compound	symmetry	case	functional	result	measured
Li<sub>2</sub>Pd (11-21) surface	#191	-	r2SCAN meta-GGA	E<sub>vac</sub> − E<sub>F</sub> 3.01 eV	-
Ba<sub>9</sub>Sc<sub>2</sub>Si<sub>6</sub>O<sub>24</sub>	#148	-	diffusion Monte Carlo on cohesion (with LDA's fixed nodes, against r2SCAN)	diffusion Monte Carlo correction to the cohesive energy -0.09 eV atom⁻¹	-
InAlTeS<sub>2</sub>	#36	-	HSE06+D3	E<sub>form</sub> -0.76 eV atom⁻¹	-
Al<sub>2</sub>GeSe	#122	-	diffusion Monte Carlo on cohesion (with LDA's fixed nodes)	DMC cohesive energy 3.80 eV atom⁻¹	-
palmierite-type Ba<sub>3</sub>Nb<sub>2</sub>O<sub>8</sub>	-	-	r2SCAN+rVV10	magnetic moment 0.00 μ_B/atom	-
NaLiV2O6	C2/c	-	r2SCAN meta-GGA	volume per atom 13.3 Å3/atom	volume 13.27 Å³/atom (diffraction)
RbKSiO<sub>3</sub> (001) surface	#40	-	r2SCAN meta-GGA	surface energy per unit area 0.26 J m-2	-
YSb<sub>3</sub>Se<sub>6</sub>	#11	-	r2SCAN+rVV10	E<sub>form</sub> -0.72 eV atom⁻¹	-
V<sub>7</sub>W	#166	-	r2SCAN meta-GGA	volume per atom 13.7 Å3/atom	-
CdGa<sub>2</sub>GeN<sub>4</sub>	#121	-	AFQMC on cohesion (with the RPA's size correction)	auxiliary-field QMC cohesive energy E<sub>coh</sub> 4.157 eV atom⁻¹; ratio of the correlation contribution to the total cohesive energy 51 %	-
Ca<sub>4</sub>Ti<sub>4</sub>O<sub>11</sub>	#1	-	r2SCAN meta-GGA	calculated density 3.89 g/cm^3; formation energy with respect to competing phases 56 meV/atom; E<sub>coh</sub> 6.37 eV atom⁻¹; density of states at the Fermi level 0.22 per eV per atom	-
Sc<sub>5</sub>Co	#63	-	r2SCAN meta-GGA	magnetic moment 0.35 μ_B/atom	-
La<sub>3</sub>AlO<sub>6</sub>	#36	-	r2SCAN+U	calculated density 5.76 g/cm^3; formation energy with respect to competing phases 23 meV/atom	-
Rb<sub>2</sub>CeO<sub>3</sub>	#36	-	HSE06 hybrid DFT	calculated band-gap energy 4.00 eV	-
YCo<sub>2</sub>Ge<sub>2</sub>	#139	spin-restricted	r2SCAN meta-GGA	modulus of rigidity (G) 84 GPa; Young's modulus of elasticity 210 GPa	-
MgAl	#141	-	r2SCAN meta-GGA	magnetic moment 0.00 μ_B/atom	-